orthorhombic WO3 (No. 60) by GGA-PBEsol -> average volume per atom 13.7 A^3/atom; vs expt.: WO3 (P21/c): volume = 13.24 Å³/atom (diffraction)